Calculations on a nitrogen-on-oxygen substitution (next to 2 Ir) in Ca2Ir2O7 in I4_1/amd (1-in-28 replacement) with r2SCAN meta-GGA yield a cell parameter a of 7.208 Å, a unit-cell edge length c of 10.19 Å, an average nearest-neighbor distance at the 2-coordinate dopant site of 1.770 Å and a relative change in volume per atom of 0.234 %.
With DFT (PBEsol), we obtain for PdNi7 in R-3m a cell parameter a of 2.512 Å, a unit-cell edge length c of 48.46 Å, a volumetric mass density of 9.727 g/cm³, a mean nearest-neighbour (NN) spacing of 2.447 Å and a closest atom–atom distance of 2.433 Å.
With DFT (PBEsol), we obtain for a mercury-on-aluminum substitution in FeCoAl2 in P4/mmm (+2.25% equibiaxial strain parallel to (001), Hg doping level 25%) a cell parameter a of 2.894 Å, a unit-cell edge length c of 5.929 Å, an average nearest-neighbor distance at the 14-coordinate dopant site of 2.731 Å and a relative change in volume per atom of 6.340 %.
With r2SCAN meta-GGA, we obtain for zirconium dodecaboride in Fm-3m a cell parameter a of 7.392 Å, a volumetric mass density of 3.634 g/cm³, a mean nearest-neighbour (NN) spacing of 1.762 Å and a closest atom–atom distance of 1.681 Å. When it is measured, a = 7.408 Å and the density is 3.63 g/cm³ (D2f (UB12 type), X-ray density).
With HSE06 hybrid DFT, we obtain for Ge2STe in P2_1/m a cell parameter a of 5.979 Å, a b lattice parameter of 4.017 Å, a unit-cell edge length c of 8.353 Å, a volumetric mass density of 5.105 g/cm³, a mean nearest-neighbour (NN) spacing of 2.579 Å and a β (conventional cell) of 98.59 °.
With DFT (PBEsol), we obtain for CaIrCoSi2 in I-4m2 a cell parameter a of 3.956 Å, a unit-cell edge length c of 9.939 Å, a volumetric mass density of 7.419 g/cm³, a mean nearest-neighbour (NN) spacing of 2.474 Å and a closest atom–atom distance of 2.326 Å.
Calculations on a europium-on-lanthanum substitution in Ba2LaTaO6 in R-3 (1-in-4 replacement) with DFT (PBEsol) yield a cell parameter a of 6.088 Å, a unit-cell edge length c of 14.65 Å, an average nearest-neighbor distance at the 6-coordinate dopant site of 2.298 Å and a relative change in volume per atom of -1.193 %.
Calculations on ZnGa8Al2 in P4/mmm with r2SCAN meta-GGA yield a cell parameter a of 4.051 Å and a unit-cell edge length c of 11.69 Å.
With r2SCAN meta-GGA, we obtain for Mg2Cd2Zn4AsTe7 in Cm (two widely spaced dopants) a cell parameter a of 27.21 Å, a b lattice parameter of 8.722 Å, a unit-cell edge length c of 8.664 Å and a minimum As–As separation of 7.769 Å.
With HSE06 hybrid DFT, we obtain for an indium-on-boron substitution (site 2 of 2) in Al2B3N5 in I-4m2 (x_In = 6.67%) a cell parameter a of 2.774 Å, a unit-cell edge length c of 20.27 Å, an average nearest-neighbor distance at the 4-coordinate dopant site of 2.038 Å and a relative change in volume per atom of 4.116 %.
With r²SCAN+rVV10, we obtain for an arsenic-on-selenium substitution (3-fold site) in In2ZrSe3 in P2_1/m (1-in-12 replacement) a cell parameter a of 7.723 Å, a b lattice parameter of 3.880 Å, a unit-cell edge length c of 10.52 Å, an average nearest-neighbor distance at the 3-coordinate dopant site of 2.731 Å and a relative change in volume per atom of -3.344 %.
Calculations on NiTeBr in P-1 with rev-vdW-DF2 yield a cell parameter a of 3.642 Å, a b lattice parameter of 6.595 Å, a unit-cell edge length c of 6.628 Å, a volumetric mass density of 6.537 g/cm³, a mean nearest-neighbour (NN) spacing of 2.538 Å and an average distance between Ni and its 6 nearest neighbours of 2.552 Å.